Task: estimate the PBE+D3(BJ) result for LiInO2 (P4/nmm) (under biaxial strain of -1.5% in the (001) plane) (remark: doubtful).
Answer: computed band gap 1.2 eV
Measurements on unstrained LiInO2 (tetragonal, I41/amd) find a band gap of 4.0 eV (powder, UV-vis diffuse reflectance).

Task: estimate the PBE+D3 result for InAlO3 (P63/mmc) (under 1.5 GPa).
Answer: computed band gap 2.1 eV

Q: What does HSE06@PBE give for ordered Mg0.75Zn0.25O (P-43m) (under biaxial strain of -0.5% in the (001) plane)?
A: The computed band gap is 4.3 eV.

Task: estimate the DFT (PBEsol) result for ordered In0.8Al0.2P (Cm) (cell parameters taken from In4AlAs5).
Answer: computed band gap 0.4 eV
In experiments on In0.8Al0.2P (P63mc), the band gap is 1.8 eV (nanostructure, 300 K, broad cathodoluminescence peak assigned to the shell).

Task: estimate the PBE0@PBE result for Cd3ZnTe4 (P3m1).
Answer: computed band gap 2.2 eV

Task: estimate the HSE06@PBE result for ordered W0.5Mo0.5STe (P3m1) (+0.8% axial strain in the [1-100] direction).
Answer: computed band gap 0.6 eV

Q: What does GW (G0W0@PBE) give for In2Ga2P3As (Pm)?
A: The computed band gap is 1.3 eV.

Task: estimate the revPBE result for ordered Mg0.5Cd0.5Sn2O3 (P3m1).
Answer: computed band gap 0.3 eV

Q: What does PBE+D3(BJ) give for NbW3Se8 (Imm2) (under 2 GPa)?
A: The computed band gap is 0.0 eV.

Task: estimate the MS2 result for a freestanding sheet of NbMoS4 (biaxial in-plane strain ε = -1%).
Answer: computed band gap 0.0 eV

Task: estimate the PBE+SOC result for a freestanding sheet of CuO.
Answer: computed band gap 0.0 eV

Task: estimate the hybrid DFT (HSE06) result for rock-salt BaTe (Fm-3m) (+3.6% uniaxial strain along [001]).
Answer: computed band gap 2.0 eV

Q: What does revPBE+D3(BJ) give for ordered InTe0.5Se0.25S0.25 (P3m1) ([0001], [1-100] shear strain component = +6.75%)?
A: The computed band gap is 0.2 eV.

Task: estimate the DFT (PBEsol) result for AlPO4 (I-4).
Answer: computed band gap 5.8 eV
When AlPO4 (phase not stated) is measured, the optical gap is 8.1 eV.

Task: estimate the HSE06@PBE result for InGaAlP3 (Cm).
Answer: computed band gap 2.2 eV

Task: estimate the PW91 result for Sc5Al2N7 (R-3m).
Answer: computed band gap 0.3 eV